Simulation summary

Calculations on D022 NbPd3 (I4/mmm) (pH: 7) with a Pourbaix diagram (r2SCAN, with tabulated energies of ions and oxides) yield an energy above the Pourbaix hull at pH = 7 and E = 0.6 V of 1.06 eV atom⁻¹, a mole fraction of constituent elements other than O and H leached or evolved as gas at 0.6 V, pH 7 of 0.0 % and a V(O-containing solid products)/V(parent) at pH 7, E = 0.6 V of 0.7.